Within HSE06+D3, GeTe2Se2S6O18F6 (P-1, triclinic) is found to have an E_f of -1.3 eV atom⁻¹.
a (010)-oriented Mg11Cu2Sb8 surface (P-1, triclinic) was studied in r²SCAN (remark: may be polar), where its specific surface energy equals 0.5 J/m2.
CuAlSi2As4 (P-42c, tetragonal) was studied in r²SCAN, where its compression modulus equals 82 GPa.
Nb6InSi (P-4) was studied in r²SCAN, where its E_f equals -0.1 eV atom⁻¹.
TiNb2Mo (F-43m, cubic) (spin-orbit: if heavy) was studied in linear response in r2SCAN, where its dimensionless e-ph coupling constant equals 1.48. When TiNb2Mo (alloy, Im-3m) is measured, the electron–phonon coupling constant is 0.55 (by McMillan's formula, McMillan formula from Tc and Debye temperature).
AsS2 (P21, monoclinic) was studied in r2SCAN+rVV10, where its mean atomic volume equals 23 Å^3/atom.
Within r²SCAN, CaAuTiNbO6 (R3, rhombohedral) is found to have an E_f of -2.6 eV atom⁻¹.
Within r²SCAN, Li2MgSe2 (R3m) is found to have an optical dielectric constant calculated with r2SCAN of 4.43.
titanium dioxide (C2/m, monoclinic) was studied in B3LYP, of the electrons alone, at long wavelengths, where its refractive index n equals 2.002 and its double refraction equals 0.562. Measurements on TiO2 (phase not stated) find a refractive index of 2.7. Measurements on TiO2 (rutile, P42/mnm) find a size of the birefringence of 0.287 (mean value).
Within r2SCAN+rVV10, Bi2O2(TeO3) (P1, triclinic) is found to have an E_f of -1.3 eV atom⁻¹.
Na4MgGa10Ge(N3)4N12 (Cmc21, orthorhombic) was studied in r²SCAN, where its mean atomic volume equals 12 Å^3/atom.
Ca2In2N (R-3m) was studied in r2SCAN+rVV10, where its E_f equals -0.7 eV atom⁻¹.
CsIn2SbAs (Pmmn, orthorhombic) (temperature: 300) was studied in PET-MAD, anharmonic (SCPH), on a structure that the potential relaxed and DFT didn't, where its lowest static mode wavenumber in the superlattice at 300 K from SCPH using a machine-learned force field equals 7 cm⁻¹, its SCPH static frequency of the lowest cell-doubling phonon at 300 K with an MLIP equals 9 cm⁻¹, its anharmonicity measure σ including zero-point motion at 300 K from SCPH with a machine-learned potential equals 0.34, its vibrational contribution to the free energy at 300 K by SCPH with a machine-learned force field (MLFF) equals -79.3 meV atom⁻¹ and its anharmonicity measure σ^A at 300 K without zero-point motion (SCPH, machine-learned potential) equals 0.34.
Within r²SCAN, Ca3Ti2O7 (Pbcn, orthorhombic) (remark: without LO-TO splitting) is found to have a top zone-centre optical mode of 817 cm⁻¹.
distrontium germanide (Fm-3m, cubic) was studied in r²SCAN, where its magnetization M equals 0.0 Bohr magnetons per atom.
B4AsP3 (I-42m, tetragonal) (temperature: 300) was studied in HSE, where its c-axis lattice thermal conductivity at 300 K from the Boltzmann transport equation with HSE06 equals 287.81 W/(m·K).
Li2CuTiO4 (C2/m, monoclinic) was studied in r2SCAN+U, with HSE06's ε∞, where its highest Γ-point phonon frequency including LO–TO splitting equals 743 cm⁻¹ and its zero-frequency birefringence equals 6.00.
Within r²SCAN, Li3C12Te (P-3m1, trigonal) is found to have a calculated band gap of 0.0 eV.
Within r²SCAN, CaHf5TiTaCo7Sb7As (R3m) is found to have a magnetization M of 0.0 Bohr magnetons per atom.
Within r²SCAN, a (131)-oriented TiNb2C3 surface (C2/m, monoclinic) is found to have a WF of 3.6 eV.
Within r2SCAN+U, CoAl3O6 (R3, rhombohedral) is found to have a compression modulus of 259 GPa.
La2Rh3Al9 (Cmcm, orthorhombic) was studied in r2SCAN, from the Fermi surface, where its mean plasma frequency equals 2.79 eV.
Be2Al2CSe2S (Pmm2, orthorhombic) (temperature: 300) was studied in r²SCAN, where its maximum directional lattice thermal conductivity at 300 K from the Boltzmann transport equation with r2SCAN equals 62.15 W/(m·K), its isotropic average of the lattice thermal conductivity tensor at 300 K without isotopic disorder (phonon Boltzmann equation, r2SCAN meta-GGA) equals 61.32 W/(m·K), its four-phonon scattering fraction for heat-carrying modes at 300 K from the Boltzmann transport equation with r2SCAN equals 4.3 %, its r2SCAN BTE mean free path Λ50 at 50% thermal conductivity accumulation at 300 K equals 124.4 nm, its lattice thermal conductivity along the a axis at 300 K from the Boltzmann transport equation with r2SCAN equals 62.15 W/(m·K) and its lattice contribution to the thermal conductivity along b at 300 K (Boltzmann transport, r2SCAN meta-GGA) equals 59.20 W/(m·K).
a (103)-oriented LaInTe surface (P4/nmm, tetragonal) was studied in r2SCAN+rVV10, where its WF equals 3.7 eV.
Ta3Se2 (I4/mmm, tetragonal) was studied in r2SCAN+rVV10, where its intermediate principal plasma energy normalized to the largest equals 1, its solar absorptance of a flat surface equals 46 %, its daylight transmittance at a film thickness of 10 nm equals 32 %, its plasmonic quality factor −ε1/ε2 at 633 nm equals 0.01, its reflectance at 633 nm equals 53 % and its reflectance difference between polarizations at 633 nm equals 17 points.
CaNb2CN2 (P63/mmc, hexagonal) (spin-orbit: if heavy) was studied in r2SCAN with the coupling to phonons, where its linear specific heat coefficient γel (r2SCAN, incl. any SOC correction) equals 4.42 mJ/(mol K²).
Sn2IrO6 (P42/mnm, tetragonal) was studied in r²SCAN, where its mean atomic volume equals 12 Å^3/atom.
Within r²SCAN, hafnium titanate (P2/c, monoclinic) is found to have a density of 7.26 g cm⁻³, an energy relative to competing phases of 19 meV atom⁻¹ and a cohesion energy of 7.28 eV atom⁻¹. In experiments on HfTiO4 (Pbcn), the density is 7.21 g/cm³.
4H-zinc sulfide was studied in G₀W₀@r2SCAN (with r2SCAN's spin-orbit coupling added), where its calculated smallest direct gap from G0W0 with spin-orbit coupling equals 3.69 eV and its calculated ΔEg (direct minus fundamental, SOC-corrected G0W0) equals 0.00 eV.
Within HSE, molybdenum(III) oxide (R-3c, rhombohedral) (temperature: 300) (remark: without scattering by spins, k-mesh untested) is found to have a BTE-calculated κ_latt in the direction of easiest heat flow at 300 K (DFT-HSE06) of 17.64 W/(m·K), an orientation-averaged phonon thermal conductivity at 300 K excluding phonon-isotope scattering (BTE with the HSE06 hybrid functional) of 9.66 W/(m·K), a BTE-calculated a-axis lattice thermal conductivity κL at T = 300 K at the HSE06 level of 5.33 W/(m·K), a κph,b (300 K, HSE06 BTE) of 5.33 W/(m·K) and a c-axis lattice thermal conductivity at 300 K from the Boltzmann transport equation with HSE06 of 17.64 W/(m·K).
Within r2SCAN+rVV10, the (001) surface of ZnO (Pnma) is found to have an IP of 5.4 eV. In experiments on ZnO (P63mc), the ionisation energy is 7.82 eV (photothreshold).
Within r²SCAN, Dy2InGe2 (P4/mbm, tetragonal) is found to have a shear modulus G of 36 GPa and a Young's modulus of elasticity of 93 GPa.